## Nb (niobium) (space group Im-3m, #229), uniaxial strain ε = -1% along [001]
HSE06 results
density of states N(E) averaged over approximately E<sub>F</sub> ± 0.2 eV: 1.251 states/eV per atom
⟨v<sub>F</sub>⟩: 6.688 10⁵ m/s

## Zn<sub>3</sub>Ni<sub>7</sub> (space group C2/m, #12)
MACE-MPA-0 (machine-learned potential) results
lowest zone-center optical phonon frequency (negative if imaginary): 100.2 1/cm

## hexagonal barium fluoride, external pressure of 12 GPa
PBEsol results
onset of the high-absorption region (α ≥ 10/μm): 7.310 eV
reflectance at 589 nm: 7.847 %
RI at 589 nm: 1.778
extinction coefficient at 589 nm: 0.000
RI at 193 nm: 2.040
extinction coefficient at 193 nm: 0.000
measured: BaF2 (Fm-3m) at ambient pressure: refractive index = 1.4759 (at 546 nm, 293 K)

## Cu<sub>5</sub>Ag<sub>2</sub> (space group R-3m, #166)
AM05 results
remark: doubtful: it includes the strain energy of another functional's geometry
heat of formation: 0.1 eV per atom

## FeLuKCl<sub>6</sub> (space group P312, #149)
PBEsol+DMFT results
computed energy gap: 3.8 eV

## Hf2TaTe6 (space group C2/m)
optB88-vdW results
heat of formation: -0.6 eV per atom

## γ-trititanium pentoxide (space group C2/c, #15)
r2SCAN results
average volume per atom: 11 Å^3/atom
measured: volume = 10.68 Å³/atom (300 K, diffraction)

## Sr4Sc2C (space group I41/amd), at 4.5 GPa
PBEsol results
computed energy gap: 0.0 eV

## NbPt2Se5Te (space group P3m1)
r2SCAN+rVV10 results
elastic stiffness c33: 27.76 GPa
elastic stiffness c44: 15.96 GPa
Voigt-Reuss-Hill Poisson ratio ν<sub>VRH</sub>: 0.244

## D03 trimanganese silicide
PBEsol results
remark: doubtful
net spin moment: 0.3 μ_B/atom

## C<sub>2</sub>H<sub>7</sub>N<sub>3</sub>O<sub>2</sub> (space group P-1, #2)
HSE06+D3 results
maximum first-shell N–neighbour separation r<sub>max</sub>: 1.446 angstrom

## CoNi5Si3 (space group I-4m2), on the lattice of CoPt5Si3
PET-OMat-S (machine-learned potential) results
Voigt–Reuss–Hill shear modulus: 37.67 GPa
E<sub>VRH</sub>: 92.00 GPa
elastic stiffness c11: 107.5 GPa
elastic stiffness c12: 26.03 GPa
elastic stiffness c13: 32.13 GPa
elastic stiffness c33: 99.25 GPa

## MgPb<sub>5</sub>SeTe<sub>5</sub> (space group P3m1, #156)
r2SCAN results
heat of formation: -0.6 eV per atom

## Hf6SnSi (space group Pm-3), on the lattice of Hf6WSi
HSE06 results
bulk modulus B<sub>0</sub>: 128 GPa

## C6H4ClNO (space group P21)
CAM-B3LYP results
computed minimum direct energy gap: 5.570 eV

## Ru<sub>7</sub>Ir (space group Fm-3m, #225)
PBEsol+DMFT results
largest long-lived d-shell local moment in the paramagnetic state: 0.130 μB
max. d-shell μ<sub>inst</sub>: 1.595 μB
mass enhancement m*/m: 1.190

## LiHSe (lithium hydrogen selenide) (space group Cc, #9)
PBEsol results
a: 5.761 angstrom
b: 5.739 angstrom
lattice parameter c: 6.365 angstrom
mass density: 2.754 g/cc
mean nearest-neighbor separation: 1.852 angstrom
∠(a, c) of the conventional cell: 95.00 deg

## LiAlO2 (space group Cm)
HSE06 results
average volume per atom: 11 Å^3/atom
measured: LiAlO2 (P41212): volume = 10.43 Å³/atom (345 K, diffraction)

## AlCu<sub>2</sub>Ti (space group P6<sub>3</sub>/mmc, #194), (0001) plane strained biaxially by -1.5%
r2SCAN results
computed energy gap: 0.0 eV

## Ag<sub>3</sub>Na<sub>2</sub>RbP<sub>2</sub> (space group R-3m, #166)
PBEsol results
bulk modulus B<sub>0</sub>: 35 GPa

## C<sub>3</sub>I<sub>3</sub>Sb<sub>3</sub> (space group R-3c, #167), external pressure of 3 GPa
HSE06+D3 results
computed minimum direct energy gap: 1.427 eV
hole conductivity effective mass (directional harmonic mean): 0.707 m_e

## V<sub>2</sub>SrBa<sub>2</sub>O<sub>8</sub> (space group R-3m, #166)
HSE06 results
average volume per atom: 15 Å^3/atom

## Mo<sub>2</sub>VTiO<sub>6</sub> (space group R3, #146), uniaxial strain ε = -2% along [0001]
HSE06 results
remark: doubtful
maximum local spin moment: 2.033 μB

## In<sub>7</sub>As<sub>3</sub>Sb<sub>4</sub> (space group R3, #146)
PET-MAD-S 1.6 (machine-learned potential) results
remark: without LO-TO splitting
maximum zone-center phonon frequency (no LO-TO splitting): 210 1/cm